Si3CSn2 (Imm2), (010) surface, 11.8 Å film | AM05 (remark: doubtful) | near-Fermi-level density of states (DOS, window half-width ≈ 0.2 eV): 0.211 states/eV per atom
Fe2AlB2 (Cmmm) | DFT (PBEsol) | near-Fermi-level density of states (DOS, window half-width ≈ 0.2 eV): 0.507 states/eV per atom | spin polarisation in the vicinity of the Fermi level: -10.55 % | maximum atom-resolved spin moment: 1.208 Bohr magnetons; vs experiment: ordered moment = 1.19 μB (powder, for Fe, 2 K, saturation magnetization per Fe atom)
TiNbGe$_4$ (F222) | DFT-LDA | near-Fermi-level density of states (DOS, window half-width ≈ 0.2 eV): 0.335 states/eV per atom
fluorite-type Al$_2$Cu | DFT (r2SCAN) | near-Fermi-level density of states (DOS, window half-width ≈ 0.2 eV): 0.269 states/eV per atom | average v$_F$: 11.86 10⁵ m/s